DFT (PBE) run on Sn6As3I2Cl (space group C2/m), neutral I-on-As antisite (site 2 of 2), 36-atom cell finished: average outward displacement of the defect's nearest neighbors = 0.392 Å, max. displacement of host atoms = 0.508 Å
r2SCAN meta-GGA run on Ti6CN5 (space group P-1) finished: DOS within ~0.4 eV of EF = 0.384 states/eV per atom
DFT (PBEsol) run on ScGaO3 (space group R-3) finished: length of lattice vector a = 5.165 Å, unit-cell parameter c = 13.82 Å, crystal density = 5.076 g/cm^3, mean distance to the closest neighbouring atom = 1.969 Å, Sc–neighbour distance averaged over the 6 closest atoms = 2.117 Å
DFT (PBEsol) run on MnFe5(100) (space group P2/m), d_slab = 4.8 Å finished: mean distance to the closest neighbouring atom = 2.277 Å, slab thickness d between the centres of the outermost atoms = 3.624 Å, shortest interatomic contact = 1.977 Å
HSE06@PBE run on 2H-WTe2 (space group P63/mmc), sheet, 3 layers finished: conduction band minimum below the vacuum level = 3.42 eV
HSE06@PBE run on monoclinic LiYO2 (space group P21/c), (010) surface, 9.1 Å film finished: conduction band minimum below the vacuum level = 1.37 eV
r2SCAN meta-GGA run on MgInAlO4 (space group Imma), neutral vacancy on the indium sublattice (V_In), simulation box of 28 atoms finished: net μ_spin per cell = 3 μB, maximum spin magnetic moment on a single atom = 0.446 μB
DFT-LDA run on ZnGa2S2Se2 (space group Cmm2), neutral hydrogen interstitial (H_i), relative to the pure elements, supercell of 28 atoms finished: E_f = 1.40 eV
DFT (PBE) run on Mg2PdAg (space group Cmmm), mercury substituting for silver (Hg_Ag), 1-in-8 doping, with +1.2% equibiaxial strain parallel to (110) finished: substitution energy = -0.02 eV
DFT (PBEsol) run on ZrN(10-10) (space group P63/mmc), d_slab = 11.0 Å finished: E_surf = 2.39 J m-2
DFT (PBE) run on CoPdGe2(100) (space group Pmn21), d_slab = 8.5 Å (remark: doubtful: it includes the strain energy of another functional's geometry) finished: E_surf = 1.43 J m-2
DFT (PBE) run on CuSnO2 (space group P4mm), freestanding sheet, 4-layer stack (remark: doubtful) finished: electron work function = 4.75 eV
HSE06 hybrid DFT run on r-BN (space group R3m) finished: calculated direct band gap = 6.110 eV [experimental value: BN (hexagonal (h-BN), P63/mmc): smallest direct gap = 6.45 eV (film, doped, 300 K, photocurrent excitation spectroscopy)]
DFT-LDA run on Mn6Ga2CN (space group P4/mmm) finished: DOS within ~0.4 eV of EF = 0.922 states/eV per atom, spin polarisation of the electronic states near the Fermi level = -18.27 %, maximum spin magnetic moment on a single atom = 1.096 μB
RPBE run on GaAlS3(100) (space group C2/m), d_slab = 22.7 Å (remark: doubtful: it includes the strain energy of another functional's geometry) finished: E_surf = 0.08 J m-2
DFT (PBEsol) run on alpha-Ta2C, tungsten substituting for tantalum (W_Ta), 1 in every 18 substituted finished: length of lattice vector a = 3.093 Å, unit-cell parameter c = 4.911 Å, ⟨dNN⟩ (dopant site, 3-fold coordination) = 2.140 Å, relative change in mean atomic volume = -0.527 %
PET-OMat-S (machine-learned potential) run on GaBAs2 (space group R3m) finished: volume = 18.7 A^3/atom
r2SCAN meta-GGA run on Ga2In3As5 (space group R3m) finished: ΔHf = -0.38 eV atom⁻¹
DFT (PBE) run on marcasite-type RuAs2(010) (space group Pnnm), d_slab = 6.2 Å (remark: doubtful: the k-mesh, or the interpolation on it, may be too coarse) finished: electron work function = 4.85 eV
DFT-LDA run on CoNiB2(100) (space group Pmn21), d_slab = 4.5 Å (remark: doubtful: it includes the strain energy of another functional's geometry) finished: E_surf = 3.41 J m-2
DFT (PBEsol) run on CuAl3(010) (space group C2/m), d_slab = 8.4 Å (remark: doubtful: the k-mesh, or the interpolation on it, may be too coarse) finished: DOS within ~0.2 eV of EF = 0.347 states/eV per atom
DFT (PBEsol) run on MgMnN2(110) (space group I-42d), d_slab = 6.4 Å (remark: doubtful) finished: conduction band minimum below the vacuum level = 4.04 eV
DFT (PBE) run on Ba3Hf2SnO9 (space group P4/mmm) finished: calculated widest gap in the density of states around EF = 1.968 eV, calculated electronic gap between occupied and empty levels = 1.968 eV
DFT-LDA run on BaSn5 (space group P6/mmm), (11-20) surface, 8.0 Å film finished: electron work function = 3.87 eV